{"formula": "D022 NbPd3", "sg": "I4/mmm", "case": "at 8 GPa", "xc": "PET-MAD-S 1.6 (machine-learned potential)", "volume [Å³ per atom]": 14.7, "observed": "NbPd3 (I4/mmm) at ambient pressure: volume 15.01 Å³/atom (diffraction)"}
{"formula": "In2AlSe4", "sg": "No. 82", "xc": "MS-PBEl", "volume [Å³ per atom]": 30.6}
{"formula": "SrAgGe3", "sg": "I4mm", "xc": "HSE06", "volume [Å³ per atom]": 22.1}
{"formula": "Fe2CoPt8", "sg": "No. 12", "xc": "SevenNet-l3i5 (machine-learned potential)", "remark": "doubtful: it relaxed to a cell whose proportions differ from the given one's by over 8%", "volume [Å³ per atom]": 14.4}
{"formula": "rhombohedral double perovskite Ba2BiSbO6", "case": "-0.5% (0001) biaxial strain", "xc": "vdW-DF2", "volume [Å³ per atom]": 16.9, "observed": "unstrained Ba2BiSbO6 (R-3): volume 15.66 Å³/atom (diffraction)"}
{"formula": "WZn6", "sg": "Fm-3m", "xc": "PET-OMAD-S (machine-learned potential)", "volume [Å³ per atom]": 15.5}
{"formula": "Ta3Os", "sg": "Pm-3n", "case": "-1.5% uniaxial strain along [110]", "xc": "MACE-MPA-0 (machine-learned potential)", "volume [Å³ per atom]": 16.8}
{"formula": "CdHgZn2S4", "sg": "C2", "xc": "HSE06", "volume [Å³ per atom]": 22.6}
{"formula": "La3FeAl2O9", "sg": "No. 65", "case": "uniaxially strained by -0.8% along [010]", "xc": "PBEsol", "remark": "doubtful", "volume [Å³ per atom]": 10.7}
{"formula": "Hf2SiGeO8", "sg": "No. 119", "xc": "TPSS", "volume [Å³ per atom]": 11.4}
{"formula": "Al5N3PAs", "sg": "Imm2", "case": "+0.5% biaxial strain in the (010) plane", "xc": "r2SCAN", "volume [Å³ per atom]": 14.1}
{"formula": "LaInS2", "sg": "No. 166", "xc": "PBEsol", "volume [Å³ per atom]": 27.6}
{"formula": "MgCu2I4", "sg": "No. 121", "xc": "GFN1-xTB (tight binding)", "volume [Å³ per atom]": 33.0}
{"formula": "rutile GeO2", "xc": "r2SCAN", "volume [Å³ per atom]": 9.4, "observed": "volume 9.22 Å³/atom (diffraction)"}
{"formula": "ScHfP", "sg": "No. 129", "xc": "PET-OMAD-S (machine-learned potential)", "volume [Å³ per atom]": 18.2}
{"formula": "Ta2WVS8", "sg": "No. 44", "case": "1 GPa", "xc": "r²SCAN+D3(BJ)", "volume [Å³ per atom]": 18.2}